At the r²SCAN+U level, sigma-nickel diphosphate shows a V/N of 10.4 A^3/atom. In the lab, it shows a volume of 10.71 Å³/atom (diffraction). According to r2SCAN, MnPdAs [F$\bar{4}$3m] has a V/N of 17.7 A^3/atom. At the r2SCAN level, Y$_3$InO$_6$ [R$\bar{3}$] shows a V/N of 14.5 A^3/atom. At the r²SCAN+U level, PtCrSbO$_6$ [P4$_2$nm] shows a V/N of 10.8 A^3/atom. According to r2SCAN, W$_5$Re [Cmmm] has a V/N of 15.7 A^3/atom. At the r2SCAN level, γ-trititanium pentoxide shows a V/N of 10.7 A^3/atom. When Ti3O5 (C2/c) is measured, the volume is 10.68 Å³/atom (300 K, diffraction). According to r²SCAN+rVV10, YFe$_2$SiC [Cmcm] has a V/N of 13.4 A^3/atom. At the HSE06 level, ScAl$_3$N$_4$ [Amm2] shows a V/N of 11.4 A^3/atom. At the r2SCAN level, Hf$_2$TiN [C222$_1$] shows a V/N of 16.2 A^3/atom. At the r²SCAN+rVV10 level, KCuZrS3 [Cmcm] shows a V/N of 21.1 A^3/atom. At the r2SCAN level, Ga$_{32}$Al$_{15}$O$_{69}$(BO$_3$) [P3] shows a V/N of 9.2 A^3/atom. According to r2SCAN, ThPt$_4$Ga$_6$ [P$\bar{6}$m2] has a V/N of 17.1 A^3/atom. According to B3LYP, Pb$_7$HgTi$_8$O$_{24}$ [P4mm] has a V/N of 14.2 A^3/atom. At the r²SCAN+rVV10 level, CaAs [P$\bar{6}$2m] shows a V/N of 26.0 A^3/atom. In experiments on it, the volume is 26.39 Å³/atom (diffraction). According to r2SCAN, Co$_7$InN$_2$ [Fm$\bar{3}$m] has a V/N of 10.7 A^3/atom. According to r²SCAN+rVV10, RbHgSbSe$_3$ [P2$_1$/c] has a V/N of 31.0 A^3/atom. When it is measured, the volume is 30.79 Å³/atom (diffraction).